Computed values

PBE+D3(BJ) predicts that CdHgBr$_{4}$ (P$\bar{4}$m2) has an average high-frequency dielectric constant of 4.294 and an orientationally averaged refractive index in the long-wavelength limit of 2.072.

DFT-PBEsol predicts that MgZnSnO$_{4}$ (Imma) (+3% biaxial strain parallel to (001)) has a distance from zinc to the furthest atom in its first coordination sphere of 2.148 Å and a lattice strain perpendicular to the (001) planes of -3.937 %.

DFT (LDA) gives B3 AlAs an average electron effective mass of 0.31 m_e. Measurements on AlAs (F-43m) find an electron mass of 0.71 m_e (low temperature).

DFT-PBEsol gives Hf3TiN4 (Cmmm) a compression modulus of 280 GPa.

DFT-PBE gives cubic perovskite PbTiO$_{3}$ a V/N of 12.5 Å³/atom. When PbTiO3 (P4mm) is measured, the volume is 12.67 Å³/atom (158 K, diffraction).

DFT-PBE gives CdMgGe$_{2}$O$_{6}$ (R3) a volumetric mass density of 5.739 g/cm³, a mean nearest-neighbour (NN) spacing of 1.953 Å, a lattice parameter along the a axis of 5.117 Å, a lattice parameter c of 14.47 Å and a Mg-site bond length averaged over the 3 nearest neighbours of 2.071 Å.

DFT-r2SCAN predicts that 4H-GeC has a harmonic mean of the directional hole effective masses of 0.434 m_e.

MACE-MPA-0 (machine-learned potential) predicts that VFeAs2 (Pmn21, #31) (remark: without LO-TO splitting) has a highest-frequency Γ mode without LO–TO splitting of 241 cm-1.

PET-OMat-S (machine-learned potential) gives IrCo2Ni (R-3m) (remark: not the ground state) a V/N of 12.1 Å³/atom.

DFT-PBEsol predicts that c-Na$_{3}$PS$_{4}$ (uniaxially strained by +1.5% along [111]) has a V/N of 20.7 Å³/atom. As measured, unstrained Na3PS4 (P-421c) has a volume of 21.44 Å³/atom (300 K, diffraction).

DFT-r2SCAN predicts that SrCaAsI (Pmm2) has a harmonic mean of the directional hole effective masses of 0.907 m_e.

DFT-PBEsol gives Pb$_{3}$HfTi$_{2}$O$_{9}$ (Pm) a formation enthalpy of -2.42 eV per atom.

SevenNet-l3i5 (machine-learned potential) gives CrFe$_{2}$Al (Fm$\bar{3}$m) a compression modulus of 198 GPa.

DFT-PBE gives open-framework Si (Si24) (Cmcm) (-3.6% uniaxial strain along [010]) an average electron effective mass of 0.34 m_e. When unstrained Si (phase not stated) is measured, the electron mass is 0.19 m_e (light electrons (smaller of two masses)).

DFT-PBEsol predicts that SnMgO$_{2}$ (P4mm) has an average electron effective mass of 0.49 m_e.

SevenNet-l3i5+D3(BJ) (machine-learned potential) predicts that CsNaTa$_{2}$O$_{6}$ (P4/mmm) (remark: without LO-TO splitting) has a highest-frequency Γ mode without LO–TO splitting of 827 cm-1.